## (0001)-oriented trigonal Te surface, thickness t = 6.0 Å
DFT-HSE06 results
theoretical band gap: 0.7 eV
experiment: bulk Te (hexagonal, P3121): band gap 0.33 eV

## chalcopyrite CuGaSe2 in I-42d, #122
DFT-PBEsol results
volume: 22 Å³ per atom
experiment: volume 21.76 Å³/atom (293 K, diffraction)

## (010)-oriented FeNiB2 surface in P2_1/m, #11, thickness t = 7.5 Å
DFT-PBEsol results
remark: doubtful
surface energy: 3.3 J/m²

## BN in Fmm2, #42, sheet, 5L
rev-vdW-DF2 results
mean distance to the nearest neighbour: 1.449 Å
height between the outermost atoms: 13.07 Å
mean spacing of the layers: 3.266 Å

## (11-20)-oriented Li2CdSiGe2 surface in R3m, #160, thickness t = 4.3 Å
PET-OMat-S (machine-learned potential) results
surface energy: 0.4 J/m²

## Sn3S5Se in P3m1, #156, substitutional bismuth on the selenium site (Bi_Se), 1 out of 4
PBE+D3(BJ) results
theoretical gap between filled and empty levels: 0.000 eV

## In2Al5AsSb4P2 in Cm
HSE06@PBE results
theoretical band gap: 1.2 eV

## (11-20)-oriented CuPt-ordered Ga0.5Al0.5As surface, thickness t = 10.1 Å
DFT-HSE06 results
electron affinity: 4.2 eV

## HfTaC2 in R-3m, #166, substitutional scandium on the tantalum site (Sc_Ta), x_Sc = 14.3%
DFT-PBE results
density of states within about 0.4 eV of the Fermi level: 0.233 states/eV per atom

## (0001)-oriented Fe2S3 surface in R-3c, #167, thickness t = 9.1 Å
DFT-PBE results
remark: doubtful
work function: 4.5 eV

## TiSiO4 in P2, #3, substitutional antimony on the titanium site (Sb_Ti) (site 2 of 2), 1 out of 6
DFT-r2SCAN results
net spin moment of the cell: 1 μB
largest spin moment on one atom: 0.162 μB

## AlVC2 in R3m, #160, substitutional lead on the aluminum site (Pb_Al), 1 out of 7
DFT-r2SCAN results
remark: doubtful: it includes the strain energy of another functional's geometry
substitution energy: 3.5 eV